First-principles data

According to SCAN0, cubic Sr2AlAsO6 (Fm-3m) has a calculated minimum direct band gap of 4.774 eV.
At the HSE06+D3(BJ) level, CS2 (R-3c) (at 4 GPa) shows a calculated minimum direct band gap of 3.032 eV.
At the HISS+SOC level, Ga2AlN2As (Cm) (on the lattice of Ga2AlN2P) (remark: doubtful) shows a calculated minimum direct band gap of 0.538 eV.
According to HSE, orthorhombic ordered Hg0.25Mg0.75Te (Amm2) has a calculated minimum direct band gap of 1.716 eV.
According to r²SCAN, alpha-PbO2-type germania (Pbcn) (under biaxial strain of +1.5% in the (001) plane, other dimensions fixed) has a calculated minimum direct band gap of 2.428 eV. As measured, unstrained GeO2 (rutile, P42/mnm) has an optical gap of 5.35 eV (direct-allowed transition).
According to HSE, trigonal BaIrRhO6 (P312) ([0001] axis strained uniaxially by +0.5%) (remark: doubtful) has a calculated minimum direct band gap of 0.721 eV.
At the GW (G0W0@PBEsol) level, PbZn4Te2Se3 (Cm) (on the lattice of PbCd4Te2Se3) shows a calculated minimum direct band gap of 1.989 eV.
According to evGW@r2SCAN, orthorhombic SnO2 (tin dioxide) (Pnma) has a calculated minimum direct band gap of 3.480 eV. When SnO2 (P42/mnm) is measured, the band gap is 3.5 eV (approximate).
According to WC, trigonal NaLiPdF6 (P312) has a calculated minimum direct band gap of 2.204 eV.
According to r2SCAN+D3(BJ), In2Se2S (Cm) has a calculated minimum direct band gap of 1.338 eV.
At the r²SCAN level, K2CdSnBr6 (R3) shows a calculated minimum direct band gap of 2.585 eV.
At the HISS level, SiO2 (C2) (-2.4% biaxial strain in the (010) plane, other dimensions held) shows a calculated minimum direct band gap of 8.584 eV. Experimentally, unstrained SiO2 (P42/mnm) has an optical gap of 8.75 eV (single crystal, 290 K, optical absorption threshold).
According to DD-RSH-CAM, orthorhombic CdLuNO (Pmma) has a calculated minimum direct band gap of 2.342 eV.
At the HSE level, defect chalcopyrite CdIn2Te4 (I-4) (at 2 GPa) shows a calculated minimum direct band gap of 1.678 eV. Experiment gives CdIn2Te4 (I-4) at ambient pressure a smallest direct gap of 1.25 eV.
According to PBE0, monoclinic ordered K0.5Na0.5AgC2N2 (P2/m) (at 6 GPa) has a calculated minimum direct band gap of 4.564 eV.
According to HLE16, tetragonal Al3AsSb2 (I-4m2) has a calculated minimum direct band gap of 1.327 eV.
At the r²SCAN level, rhombohedral ThNF (thorium nitride fluoride) (R-3m) (ε_biax = +0.75% in the (0001) plane) shows a calculated minimum direct band gap of 2.590 eV. As measured, unstrained ThNF (R-3m) has a band gap of 3.0 eV (approximate experimental value).
According to HSEsol, orthorhombic CaMg2Te3 (Immm) has a calculated minimum direct band gap of 2.377 eV.
According to HSE, orthorhombic ordered Mg0.25Cd0.75F2 (Immm) has a calculated minimum direct band gap of 5.758 eV.
According to r2SCANh, orthorhombic ordered Zr0.5Ti0.5SiO4 (C222) has a calculated minimum direct band gap of 3.597 eV.
According to HSE, monoclinic SrPbCdO2ICl (Cm) has a calculated minimum direct band gap of 3.993 eV.
According to GW (G0W0@PBEsol), Bi2PbSnO6 (R-3) has a calculated minimum direct band gap of 2.604 eV.
At the GGA-PBEsol level, monoclinic BaSi4O9 (C2) shows a calculated minimum direct band gap of 4.577 eV.
According to r2SCAN+D3(BJ)-ATM, Ag3NbS2TeSe (Cm) (-1% biaxial strain in the (001) plane) has a calculated minimum direct band gap of 1.879 eV.
According to vdW-DF-cx, cubic ZrRu2Si (Fm-3m) ([001] axis strained uniaxially by -1%) has a calculated minimum direct band gap of 0.264 eV.
According to WC, tetragonal BeCdSe2 (P-4m2) (ε_biax = +1% in the (001) plane) has a calculated minimum direct band gap of 1.464 eV.
At the CAM-B3LYP level, tetragonal CdSnN2 (cadmium tin nitride) (I-42d) (at the lattice parameters of CdGeN2) shows a calculated minimum direct band gap of 4.012 eV.
According to OFR2, Ba2SSe (R3m) (on the lattice of Sr2SSe) has a calculated minimum direct band gap of 2.119 eV.
At the LDA level, monoclinic Sb4O2S2TeSe (Cm) ([010] axis strained uniaxially by -2%) shows a calculated minimum direct band gap of 0.509 eV.
According to HSE, RbInO2 (R-3m) (-1.5% uniaxial strain along [0001]) has a calculated minimum direct band gap of 3.842 eV.
At the SCAN level, tetragonal LiAgAl2Se4 (I-42m) shows a calculated minimum direct band gap of 2.079 eV.
According to GGA-PBEsol, wurtzite GaAs (P63mc) (+4.5% shear strain between [0001] and [11-20]) has a calculated minimum direct band gap of 0.366 eV. Experiment gives unstrained GaAs (zincblende, F-43m) a band gap of 1.42 eV (300 K, spectroscopic ellipsometry).